We ran revPBE+D3 on Cs₂CuNbSe₄ in Fddd, orthorhombic and found that its volume is 32.8 Å³/atom. Experimentally, Cs2CuNbSe4 (Fddd) has a volume of 33.39 Å³/atom (293 K, diffraction).

We ran PBEsol with its own U and V on trirutile-type NiTa₂O₆ (on the r2SCAN+U structure) and found that its spin moment of Ni is 1.72 μB. When it is measured, the ordered moment is 1.6 μB (for Ni, 1.5 K, neutron powder diffraction).

When ferberite (FeWO₄) is calculated with r2SCAN+D3 (remark: D3 may have made this false), the energy of formation is -2.07 eV/atom. Experimentally, it has a formation enthalpy of -1155 kJ/mol, or -1.9951 eV/atom (298 K).

We ran r2SCAN+rVV10 on alpha-spodumene (LiAlSi₂O₆) and found that its energy of formation is -3.08 eV/atom. In experiments on LiAlSi2O6 (C2/c), the formation enthalpy is -730.1 kcal/mol (α spodumene, 298 K).

When Na₂MnGe₂Se₆ in I4/mcm, tetragonal is calculated with r2SCAN, the lattice constant a is 7.872 Å and the lattice constant c is 19.110 Å. In the lab, Na2MnGe2Se6 (I4/mcm) shows a = 7.772, c = 19.077 Å (153 K, diffraction).

When fluorite CdF₂ is calculated with vdW-DF2, the elastic constant C33 is 157 GPa, the elastic constant C44 is 17.0 GPa and the elastic constant C66 is 17.0 GPa. Measurements on it find a C44 of 21.8 GPa.

We ran HSE06 on cubic Ag₂MoO₄ and found that its highest phonon at Γ with LO-TO splitting is 915 cm⁻¹.

We ran r2SCAN+D4 on V₂AlC MAX phase in P6₃/mmc, hexagonal and found that its isotropic shear modulus is 141 GPa, its isotropic Young's modulus is 339 GPa, its isotropic Poisson's ratio is 0.202, its elastic constant C11 is 360 GPa, its elastic constant C12 is 91.1 GPa and its elastic constant C13 is 113 GPa. As measured, it has a shear modulus of 116 GPa, a Young's modulus of 235 GPa and a Poisson's ratio of 0.2 (211 MAX phase).